| Crystal | Space group | System | Functional | Remark | Result | measured |
|---|---|---|---|---|---|---|
| GeTi3O8 | C2/m, monoclinic | - | PBE | - | calculated smallest direct gap 1.323 eV | - |
| Mg-Au-Cu compound Mg2AuCu3 | R-3m, rhombohedral | - | EAM (force field) | without LO-TO splitting | highest zone-center phonon 258 cm⁻¹ | - |
| GaAl4As5 | Imm2 | - | SCAN | - | calculated band gap 1.7 eV | - |
| ScBiO2Te | I4mm | -3% biaxial strain in the (110) plane | PBE | - | lowest optical phonon at the zone centre (negative if imaginary) 41.70 cm⁻¹ | - |
| cobalt nickel silicide CoNi2Si6 | Immm, orthorhombic | - | r2SCAN+rVV10 | - | density of states within about 0.2 eV of the Fermi level 0.126 states/eV per atom | - |
| Ru-Ir compound Ru4Ir3 | P3m1, trigonal | pressurized to 6 GPa | PBE | - | calculated band gap 0.0 eV | - |
| indium monosulfide | P-6m2, hexagonal | - | PBE+D3(BJ) | - | calculated smallest direct gap 0.748 eV | InS (orthorhombic, Pnnm): smallest direct gap 2.58 eV (single crystal, 10 K, optical absorption) |
| Na2HCl | R-3m | -1% biaxial strain in the (10-10) plane | PET-OMat-S+D3(BJ) (machine-learned potential) | - | volume 18 Å³ per atom | - |
| ordered ZrS1.75Se0.25 | R3m, rhombohedral | - | BLYP | - | formation energy -1.7 eV per atom | - |
| SnCd3Zn3Se7 | R3m | - | PBEsol | - | formation energy -0.5 eV per atom | - |
| molybdenum rhenium telluride MoReTe4 | P-6m2, hexagonal | pressurized to 6 GPa | LDA | doubtful: the k-mesh, or the interpolation on it, may be too coarse | density of states at the Fermi level 0.671 states/eV per atom | - |
| ordered Hf0.25Ti0.75N | Cmmm, orthorhombic | - | r2SCAN | - | density of states within about 0.2 eV of the Fermi level 0.408 states/eV per atom | - |
| Pb2ZrSnO6 | P4mm | - | LDA | doubtful: it includes the strain energy of another functional's geometry | formation energy -2.2 eV per atom | - |
| lanthanum aluminum silicide LaAlSi | I41md, tetragonal | - | PBE+D3 | without LO-TO splitting | highest zone-center phonon 429 cm⁻¹ | highest zone-centre phonon 422 cm⁻¹ (body-centered tetragonal, LaPtGe-type, single crystal, 300 K, polarized Raman spectroscopy) |
| ordered Sc0.8Ga0.2N | C2/m, monoclinic | - | PET-MAD-S 1.6+D3(BJ) (machine-learned potential) | - | lowest optical phonon at the zone centre (negative if imaginary) 118.1 cm⁻¹ | - |
| AgTe2Se | I4/mmm | -3% uniaxial strain along [001] | r2SCAN | - | lattice constant a 5.868 Å; lattice constant c 5.953 Å; density 7.161 g/cm³; mean distance to the nearest neighbour 2.934 Å; shortest distance from Te to its first shell of neighbours 2.934 Å; longest distance from Te to its first shell of neighbours 2.977 Å | - |